First-principles data

## trigonal ordered Mg0.5Cd0.25Zn0.25O (space group #156), applied [1-100]–[0001] shear of +2.25%
RPBE results
theoretical band gap: 1.11 eV

## rhombohedral Al2 O3 (space group #160)
GW (G₀W₀@PBE) results
theoretical band gap: 6.32 eV
observed: Al2 O3 (R-3c): band gap = 8.8 eV